DFT results

formula; symmetry; case; theory; result; observed
La2ThB6C3; R-3m; -; r²SCAN; "density 6.66 g/cm^3; decomposition energy (negative if stable) 33 meV atom⁻¹; cohesive energy of the solid 6.68 eV per atom; Fermi-level density of states 0.24 per eV per atom"; -
RaGaAlSe4; #125; -; r²SCAN+rVV10; "hole effective mass in the lightest direction 1.03 m₀; largest principal effective mass of holes 1.20 m₀; energy separation between the VBM and the opposite-spin valence band edge 0.00 eV; VB1–VB2 splitting at the VBM 0.00 eV"; -
Tb2PtZn(331) surface; #225; -; r²SCAN; electron work function 3.25 eV; -
Cs3Ag3Bi2; #166; -; r²SCAN; net magnetization 0.00 μB/atom; -
La2Pt4B; P21/m; no spin; r²SCAN; "density 12.58 g/cm^3; cohesive energy of the solid 6.31 eV per atom; Fermi-level density of states 0.361 per eV per atom"; -
ZnGa2GeN4; #121; -; G0W0 from r²SCAN (with r²SCAN's spin-orbit coupling added); "calculated spin-orbit-corrected G0W0 minimum direct gap 3.19 eV; calculated G0W0+SOC direct–fundamental gap difference 0.00 eV"; -
Mn2NF; Cm; -; r²SCAN; mean atomic volume 12.3 A^3/atom; -
Hf4ZrC4(001) surface; #87; -; r²SCAN; electron work function 3.52 eV; -
Ag3AsS4; #31; -; r²SCAN; mean atomic volume 22.6 A^3/atom; volume 22.33 Å³/atom (diffraction)
CdAl4As4S; #160; -; r²SCAN; bulk modulus B_0 73 GPa; -
La11Au12Bi16Sb; #81; -; GGA-PBEsol; formation enthalpy -0.77 eV per atom; -
Ca2CuZn2P3; #194; -; HSE; calculated min. direct gap 1.29 eV; -
InGa3O6; #2; -; HSE; net magnetization 0.00 μB/atom; -
La3YO(111) surface; #221; -; r²SCAN+rVV10; electron work function 3.38 eV; -
Fe5Ga3; #65; -; r²SCAN+rVV10; "highest magnetic moment on any atom 2.76 μ_B; magnetization 1.51 T; absolute spin polarisation at the Fermi level 13 %; energy change from FM to the most stable non-FM ordering 73 meV per magnetic atom"; -
YIrO4; P21/c; -; HSE; calculated min. direct gap 1.30 eV; -